First-principles data

| compound | symmetry | system | functional | remark | volume per atom [A^3/atom] | experiment |
|---|---|---|---|---|---|---|
| B33 ZrNi | - | - | EAM (force field) | doubtful: it relaxed to a cell whose proportions differ from the given one's by over 8% | 15.8 | volume 16.65 Å³/atom (diffraction) |
| tetragonal Hf1 Ni2 Si2 | #139 | - | PET-OMAD-S (machine-learned potential) | - | 13.3 | - |
| D022 NbAl3 | - | - | PET-MAD-S 1.6 (machine-learned potential) | - | 15.8 | - |
| AlB2-type TiB2 | #191 | +1% equibiaxial strain in (0001) | PBE | - | 8.7 | unstrained TiB2 (P6/mmm): volume 8.59 Å³/atom (diffraction) |
| L12 TiPd3 | #221 | +1.6% strain applied along the [001] axis | MEAM (force field) | - | 14.9 | unstrained TiPd3 (Pm-3m): volume 13.94 Å³/atom (diffraction) |
| hexagonal Ge1 Pt1 | #186 | - | PET-OMAD-S (machine-learned potential) | - | 17.0 | Ge1 Pt1 (Pnma): volume 16.14 Å³/atom (diffraction) |
| epsilon-Ti2N | P42/mnm | +3.6% biaxial strain in the (001) plane | LDA | - | 12.5 | unstrained Ti2N (P42/mnm): volume 12.37 Å³/atom (diffraction) |
| SiSn | P-6m2 | - | GFN1-xTB (tight binding) | - | 27.3 | - |
| rhombohedral As2 B1 Ga1 | #160 | +2.4% equibiaxial strain in (0001) | r2SCAN | - | 18.9 | - |
| trigonal Mg1 O2 Zn1 | #156 | +0.75% equibiaxial strain in (0001) | MACE-MPA-0 (machine-learned potential) | - | 12.3 | - |
| tetragonal Al4 Sr1 | #139 | - | CHGNet 0.3.0 (machine-learned potential) | - | 22.4 | - |
| shandite Ni3Sn2S2 | - | - | MACE-MPA-0 (machine-learned potential) | - | 16.4 | volume 16.19 Å³/atom (diffraction) |
| cubic O4 Si1 Ti1 | #216 | - | LDA | - | 20.3 | - |
| cubic Pt | #225 | +1.5% strain applied along the [110] axis | MACE-MPA-0 (machine-learned potential) | - | 15.8 | unstrained Pt (Fm-3m): volume 15.08 Å³/atom (diffraction) |
| zinc-blende ZnS | - | -1% strain applied along the [110] axis | Stillinger-Weber (force field) | - | 19.7 | unstrained ZnS (F-43m): volume 19.84 Å³/atom (diffraction) |
| AgInTe2 | I-42d | - | LDA | - | 31.6 | volume 33.02 Å³/atom (diffraction) |